FeNi3S4 (#121) by MACE-MPA-0 (machine-learned potential) → softest optical mode frequency at q = 0 (negative if unstable) -75.35 cm^-1
HfSe2 (P42/nmc) by r²SCAN+rVV10 → average electron effective mass 0.45 m_e
rorisite (CaFCl) (P4/nmm), +1.2% biaxial strain in the (001) plane by HSE06 hybrid DFT → theoretical smallest direct gap 7.285 eV
PtPdSc2 (#123) by PET-OMat-S (machine-learned potential) → E_form -1.1 eV/atom
Bi2Pb2S7 (#74) by GAM → average volume per atom 29 A^3/atom
PbNiLu (#186) by AM05 → near-Fermi-level density of states (DOS, window half-width ≈ 0.2 eV) 0.761 states/eV per atom
Ta2SrPb3Se9 (#164) by MACE-MPA-0 (machine-learned potential) → E_form -0.6 eV/atom
half-Heusler PtTbSb by BEEF-vdW → average volume per atom 25 A^3/atom
ilmenite TiNiO3 (#148) by DFT (PBEsol) → magnetic moment per atom 0.0 Bohr magnetons per atom; vs measured: saturation moment per atom = 0.446 μB (in a saturating field, 1.5 K, pulsed-field magnetisation)
Al4Ga2N3As3 (#8) by HSE06 hybrid DFT → near-Fermi-level density of states (DOS, window half-width ≈ 0.4 eV) 0.048 states/eV per atom
Cu5PtCo (#160) by DFT (PBEsol) → E_form 0.0 eV/atom
Au3Cu3Ni2 (#10) by vdW-DF-cx (remark: doubtful: it includes the strain energy of another functional's geometry) → E_form 0.1 eV/atom
InAl2As3 (Imm2) by r2SCAN meta-GGA → speed of sound (shear waves, polycrystal) 2.973 km/s, Debye temperature Θ_D from the average sound velocity 338.6 K
Ni3S (#12), +5.4% shear strain between [010] and [100] by MACE-MPA-0 (machine-learned potential) → E(ε) − E(0) 5.553 meV atom⁻¹, τ 2.715 GPa
Pt2Ga (P63/mmc) by PET-OMat-S (machine-learned potential) → softest optical mode frequency at q = 0 (negative if unstable) 30.49 cm^-1
Fe2MnSi (#225) by DFT-LDA → E_form -0.4 eV/atom